{"compound": "Bi4OTe3IF3", "space_group": "No. 156", "method": "r2SCAN+rVV10", "formation energy per atom [eV/atom]": -1.13}
{"compound": "Sr2LaGaS5", "space_group": "No. 14", "method": "r2SCAN meta-GGA", "formation energy per atom [eV/atom]": -2.01}
{"compound": "Nb2SeS2", "space_group": "No. 63", "method": "r2SCAN+rVV10", "formation energy per atom [eV/atom]": -1.20}
{"compound": "Bi2IrO5", "space_group": "No. 15", "method": "r2SCAN+rVV10", "formation energy per atom [eV/atom]": -1.19}
{"compound": "La2Mg3N4", "space_group": "No. 164", "method": "r2SCAN meta-GGA", "formation energy per atom [eV/atom]": -1.00}
{"compound": "Na2HgGe", "space_group": "No. 194", "method": "r2SCAN+rVV10", "formation energy per atom [eV/atom]": -0.21}
{"compound": "manganese molybdate", "space_group": "No. 9", "method": "r2SCAN+U", "formation energy per atom [eV/atom]": -1.98, "experiment": "MnMoO4 (C2/m): formation enthalpy = -290.7 kcal/mol (298 K)"}
{"compound": "Mg5Nb3O12", "space_group": "No. 161", "method": "DFT (PBEsol)", "formation energy per atom [eV/atom]": -2.73}
{"compound": "Zn2Ni2O3(O2)", "space_group": "No. 194", "method": "r2SCAN+U", "formation energy per atom [eV/atom]": -1.16}
{"compound": "Ba2CrMn2P2O2", "space_group": "No. 123", "method": "r2SCAN meta-GGA", "formation energy per atom [eV/atom]": -1.69}
{"compound": "chromium pentafluoride", "space_group": "No. 57", "method": "r2SCAN+U+rVV10", "formation energy per atom [eV/atom]": -2.29, "experiment": "formation enthalpy = -1244 kJ/mol, or -2.149 eV per atom (give or take 0.021, at 298 K, from gas-phase and heterogeneous equilibria)"}
{"compound": "VOSe", "space_group": "P21/c", "method": "r2SCAN+rVV10", "formation energy per atom [eV/atom]": -1.72}
{"compound": "Ba2Sr2MnFeTa2O12", "space_group": "No. 115", "method": "r2SCAN meta-GGA", "formation energy per atom [eV/atom]": -2.96}
{"compound": "β-potassium silanide", "space_group": "No. 62", "method": "r2SCANh", "formation energy per atom [eV/atom]": -0.19}
{"compound": "α-BeCl2", "space_group": "Ibam", "method": "optB86b-vdW", "formation energy per atom [eV/atom]": -1.61, "experiment": "formation enthalpy = -494 kJ/mol (SiS2 type)"}
{"compound": "MgSc3GeN5", "space_group": "No. 6", "method": "r2SCAN meta-GGA", "formation energy per atom [eV/atom]": -1.52}
{"compound": "Cd2Au2S3", "space_group": "No. 187", "method": "r2SCAN meta-GGA", "formation energy per atom [eV/atom]": -0.38}
{"compound": "Co8TeO10", "space_group": "No. 119", "method": "r2SCAN+U+rVV10", "formation energy per atom [eV/atom]": -1.06}
{"compound": "BaRu6O12", "space_group": "No. 85", "method": "r2SCAN meta-GGA", "formation energy per atom [eV/atom]": -1.37}
{"compound": "Sr2YIn3Ge2O12", "space_group": "I41/acd", "system": "no spin", "method": "r2SCAN meta-GGA", "formation energy per atom [eV/atom]": -2.45}
{"compound": "TiWO5", "space_group": "No. 129", "method": "r2SCAN+rVV10", "formation energy per atom [eV/atom]": -2.68}
{"compound": "cyclododecasulfur (sulfur)", "method": "HSE06+D3", "formation energy per atom [eV/atom]": 0.01, "experiment": "S (monoclinic, P21/c): formation enthalpy = 0.3 kJ/mol (298 K, calorimetry)"}
{"compound": "Al2MoO6", "space_group": "Pbcm", "method": "r2SCAN meta-GGA", "formation energy per atom [eV/atom]": -2.67}
{"compound": "Ti2Nb3Te4", "space_group": "No. 12", "method": "r2SCAN meta-GGA", "formation energy per atom [eV/atom]": -0.62}
{"compound": "LiMgCdAlTe4", "space_group": "No. 82", "method": "r2SCAN+rVV10", "formation energy per atom [eV/atom]": -0.79}
{"compound": "CaNiScO4", "space_group": "P21/c", "method": "r2SCAN+U", "formation energy per atom [eV/atom]": -2.69}
{"compound": "iridium(III) sulfide", "space_group": "No. 60", "method": "r2SCAN+rVV10", "formation energy per atom [eV/atom]": -0.52, "experiment": "formation enthalpy = -244.5 kJ/mol, or -0.5068 eV/atom (298 K)"}
{"compound": "WS4", "space_group": "No. 40", "method": "r2SCAN+rVV10", "formation energy per atom [eV/atom]": -0.09}
{"compound": "AgBiRuO4", "space_group": "Pnma", "method": "r2SCAN+rVV10", "formation energy per atom [eV/atom]": -0.95}
{"compound": "WC", "space_group": "Fm-3m", "method": "r2SCAN meta-GGA", "formation energy per atom [eV/atom]": 0.32, "experiment": "WC (hexagonal, P-6m2): formation enthalpy = -9.1 kcal/mol"}
{"compound": "Hf3N4", "space_group": "C2/m", "method": "r2SCAN meta-GGA", "formation energy per atom [eV/atom]": -1.85}
{"compound": "CoPtGa2Te6", "space_group": "P21/m", "method": "r2SCAN meta-GGA", "formation energy per atom [eV/atom]": -0.35}